Within DFT (PBEsol), BiAuNAs in R3m (at 3 GPa) is found to have a volume per atom of 20.6 Å^3/atom.
ordered WS<sub>0.25</sub>Se<sub>1.75</sub> in Pm (+0.5% biaxial strain parallel to (001)) was studied in PBE+D3(BJ), where its a equals 5.681 Å, its b-axis length equals 3.280 Å, its length of lattice vector c equals 12.70 Å, its calculated density equals 9.260 g/cm3, its average nearest-neighbor distance equals 2.506 Å and its smallest first-neighbour distance of tungsten equals 2.413 Å.
beta-Si3N4 in P63/m (+1% uniaxial strain along [0001]) was studied in GFN1-xTB (tight binding), where its volume per atom equals 11.4 Å^3/atom. Experiment gives unstrained Si3N4 (P63/m) a volume of 10.39 Å³/atom (200 K, diffraction).
ordered Ba<sub>0.5</sub>Ca<sub>0.5</sub>ZrO<sub>3</sub> in Fm-3m was studied in PBEsol+U, where its bulk elastic modulus equals 165 GPa.
Within DFT (PBEsol), CaLa<sub>2</sub>TiO<sub>6</sub> in P2<sub>1</sub>/c (+1.5% axial strain in the [010] direction) (remark: doubtful: the differences between the cells may be largely numerical noise or rounding) is found to have an electron effective mass of 1.68 m0.
ordered Mg<sub>0.4</sub>Zn<sub>0.6</sub>O in I-4m2 was studied in rigid-ion Morse (force field), where its lowest ω<sub>opt</sub>(Γ) (< 0 if imaginary) equals 92.64 cm⁻¹.
Within PBE+D3(BJ), a 2D sheet of CdInAlTe<sub>4</sub> is found to have an ionization energy of 4.51 eV.
SrScCu<sub>10</sub> in P6/mmm was studied in SevenNet-0 (machine-learned potential) (remark: without LO-TO splitting), where its highest optical phonon frequency at Γ equals 296 cm⁻¹.
Within BLYP+D3, KAlTe<sub>2</sub> in I4/mcm (-1% biaxial strain parallel to (001)) is found to have an E<sub>strain</sub> of 1.001 meV per atom and a direction-averaged in-plane stress σ<sub>ip</sub> (positive for tension) of -0.499 GPa.
Y<sub>3</sub>GeN<sub>3</sub>O<sub>2</sub> in Fmm2 was studied in HSE06@PBE, where its calculated energy gap equals 3.57 eV.
ScTaO<sub>4</sub> in Cmc2<sub>1</sub> (at 15 GPa) was studied in MACE-MPA-0 (machine-learned potential), where its volume per atom equals 11.7 Å^3/atom.
Within DFT (PBEsol), AlScTa<sub>2</sub>O<sub>8</sub> in P2 is found to have a smallest first-neighbour distance of aluminum of 1.912 Å and a longest Al–X distance (X = first-shell neighbor) of 1.988 Å.
TiMoN in Cmmm was studied in PET-OMat-S (machine-learned potential), where its heat of formation equals -0.84 eV per atom.
ordered Ga<sub>0.75</sub>Al<sub>0.25</sub>N in Amm2 (uniaxially strained by +2% along [010], zero transverse strain) was studied in DFT (PBEsol), where its electron effective mass equals 0.19 m0.
W<sub>4</sub>As<sub>3</sub>Te<sub>2</sub>I<sub>3</sub> in Pm was studied in PET-MAD-S 1.6 (machine-learned potential) (remark: doubtful: it includes the strain energy of another functional's geometry), where its heat of formation equals 0.15 eV per atom.
Within r2SCAN meta-GGA, a 2D sheet of HfSn<sub>3</sub>S<sub>8</sub> is found to have an average nearest-neighbor distance of 2.560 Å, a thickness t measured between outermost atomic centres of 2.947 Å, an a of 3.657 Å, a b-axis length of 12.74 Å and an average of the 6 shortest interatomic distances from the Hf site of 2.558 Å.